{"formula": "NbAl₂Co", "sg": "I4/mmm, No. 139", "case": "spins ferromagnetic", "xc": "DFT-r2SCAN", "remark": "doubtful: it includes the strain energy of another functional's geometry", "formation energy per atom [eV per atom]": -0.15}
{"formula": "CaLaAuCu", "sg": "F4̄3m, No. 216", "xc": "DFT-PBEsol", "elastic tensor component C44 [GPa]": 26.77, "Poisson's ratio (Hill)": 0.327, "longitudinal wave velocity of the polycrystalline aggregate [km/s]": 3.499, "polycrystalline transverse sound velocity [km/s]": 1.775, "θD from elastic constants [K]": 206.9}
{"formula": "AcInOS₂", "sg": "P4/nmm, No. 129", "xc": "RS-DDH", "calculated smallest valence-to-conduction band gap at the same k-point [eV]": 2.762}
{"formula": "CdHg₃Sn₂Si₂P₈", "sg": "C2, No. 5", "xc": "DFT-PBEsol", "volume [Å3/atom]": 23.1}
{"formula": "CuHg2GaS4", "sg": "Aem2", "xc": "SevenNet-l3i5 (machine-learned potential)", "bulk modulus B0 [GPa]": 60}
{"formula": "argyrodite Li₆PO₅Br", "xc": "DFT-HSE06", "calculated bandgap energy [eV]": 7.04}
{"formula": "Ga₆SeTe₈", "sg": "P3m1, No. 156", "xc": "rev-vdW-DF2", "volume [Å3/atom]": 26.1}
{"formula": "InGeS₃", "sg": "P3̄1m, No. 162", "xc": "r²SCAN+D3(BJ)", "formation energy per atom [eV per atom]": -0.63}
{"formula": "Sb", "sg": "C2/m, No. 12", "xc": "vdW-DF", "volume [Å3/atom]": 36.5, "measured": "Sb (R-3m): volume = 30.21 Å³/atom (299 K, diffraction)"}
{"formula": "KAlTe2", "sg": "I4/mcm", "xc": "DFT-PBEsol", "bulk modulus B0 [GPa]": 21}
{"formula": "TiNbBi", "sg": "P4/nmm", "xc": "DFT-r2SCAN", "formation energy per atom [eV per atom]": -0.05}
{"formula": "Au₆ZnGa", "sg": "P6̄m2, No. 187", "xc": "PET-OMAD-S (machine-learned potential)", "elastic tensor component C44 [GPa]": 10.42, "Poisson's ratio (Hill)": 0.452, "longitudinal wave velocity of the polycrystalline aggregate [km/s]": 3.141, "polycrystalline transverse sound velocity [km/s]": 0.929, "θD from elastic constants [K]": 124.1}
{"formula": "YScSb", "sg": "I4/mmm, No. 139", "xc": "DFT-HSE06", "electronic density of states near the Fermi level (within about 0.2 eV) [states/eV per atom]": 0.800}
{"formula": "Ta₂MnPt₉", "sg": "P4/mmm, No. 123", "xc": "SevenNet-l3i5 (machine-learned potential)", "formation energy per atom [eV per atom]": -0.58}
{"formula": "ZrPt₃Se₅Te₃", "sg": "P3m1, No. 156", "xc": "MS-PBEl", "electronic density of states near the Fermi level (within about 0.4 eV) [states/eV per atom]": 0.293}
{"formula": "Ca₂PdAu₃In₂", "sg": "P3m1, No. 156", "case": "-1% biaxial strain in the (0001) plane", "xc": "DFT-r2SCAN", "strain perpendicular to the (0001) plane [%]": 0.962}
{"formula": "ScTiCu", "sg": "P6̄2m, No. 189", "xc": "PET-OMat-S (machine-learned potential)", "elastic tensor component C44 [GPa]": 53.22, "Poisson's ratio (Hill)": 0.337, "longitudinal wave velocity of the polycrystalline aggregate [km/s]": 5.307, "polycrystalline transverse sound velocity [km/s]": 2.633, "θD from elastic constants [K]": 336.9}
{"formula": "CaK₂Se₂", "sg": "P3̄m1, No. 164", "xc": "DFT-HSE06", "remark": "doubtful: it includes the strain energy of another functional's geometry", "formation energy per atom [eV per atom]": -1.45}
{"formula": "Ag₂CdZn₃Ga₂S₈", "sg": "P1, No. 1", "case": "+1.5% uniaxial strain along [010]", "xc": "DFT-HSE06", "calculated bandgap energy [eV]": 2.69}
{"formula": "Cs₂NbBr₂I₄", "sg": "I4/mmm, No. 139", "xc": "DFT-PBEsol", "formation energy per atom [eV per atom]": -1.28}
{"formula": "MgNi₂Al", "sg": "P4/mmm, No. 123", "xc": "vdW-DF-cx", "min. optical phonon freq. at Γ (imag. as negative) [1/cm]": 169.5}
{"formula": "inverse perovskite Ca₃SnO", "case": "+1.5% uniaxial strain along [111]", "xc": "DFT-HSE06", "calculated smallest valence-to-conduction band gap at the same k-point [eV]": 0.463, "energy relative to the unstrained structure [meV per atom]": 1.832, "σ_uniaxial (tensile > 0) [GPa]": 1.865}
{"formula": "MoNbS₄", "sg": "Pmma, No. 51", "xc": "rVV10", "electronic density of states near the Fermi level (within about 0.4 eV) [states/eV per atom]": 0.559, "Voigt–Reuss–Hill shear modulus [GPa]": 27.77, "Young's modulus (Voigt–Reuss–Hill average) [GPa]": 71.06, "highest Gamma-point phonon wavenumber of the calculated cell [1/cm]": 399.4, "energy relative to the Pmmn ordering [meV per atom]": 0.924, "Poisson's ratio (Hill)": 0.279}
{"formula": "Hf₃AuN", "sg": "Pm3̄m, No. 221", "xc": "OFR2", "electronic density of states near the Fermi level (within about 0.2 eV) [states/eV per atom]": 0.517}
{"formula": "Hg₃Bi₂S₂Cl₈", "sg": "C2/m, No. 12", "xc": "r²SCAN+D3(BJ)", "formation energy per atom [eV per atom]": -0.92}
{"formula": "Ta₆WMo", "sg": "Fmmm, No. 69", "xc": "DFT-r2SCAN", "volume [Å3/atom]": 17.5}
{"formula": "Co₄Cu", "sg": "R3̄m, No. 166", "xc": "MACE-MPA-0 (machine-learned potential)", "Voigt–Reuss–Hill shear modulus [GPa]": 88.77, "Young's modulus (Voigt–Reuss–Hill average) [GPa]": 230.0, "elastic tensor component C11 [GPa]": 337.2, "elastic tensor component C12 [GPa]": 131.2, "elastic tensor component C13 [GPa]": 96.75, "elastic tensor component C33 [GPa]": 360.8}
{"formula": "H4FeO2Cl2", "sg": "C2/m", "xc": "B3LYP", "highest spin magnetic moment among all atomic sites [Bohr magnetons]": 3.637}
{"formula": "Li₂CaPbCl₆", "sg": "R3, No. 146", "case": "-1.5% uniaxial strain along [0001]", "xc": "DFT-r2SCAN", "energy relative to the unstrained structure [meV per atom]": 0.536, "σ_uniaxial (tensile > 0) [GPa]": -0.377}
{"formula": "FeNi₃S₄", "sg": "P4̄3m, No. 215", "case": "+3% biaxial strain in the (001) plane", "xc": "DFT-r2SCAN", "electronic density of states near the Fermi level (within about 0.2 eV) [states/eV per atom]": 0.522, "spin polarisation near the Fermi level [%]": 54.40, "highest spin magnetic moment among all atomic sites [Bohr magnetons]": 2.043}
{"formula": "MgZr₂Mo", "sg": "P4/mmm, No. 123", "case": "+2.25% uniaxial strain along [001], other dimensions held", "xc": "DFT (LDA)", "electronic density of states near the Fermi level (within about 0.2 eV) [states/eV per atom]": 1.025, "avg. Fermi velocity vF [10⁵ m/s]": 2.969}
{"formula": "In₂O₃", "sg": "Cmc2₁, No. 36", "case": "-1.5% biaxial strain in the (001) plane", "xc": "DFT-r2SCAN", "remark": "doubtful", "directionally averaged hole effective mass (harmonic mean) [m_e]": 2.484}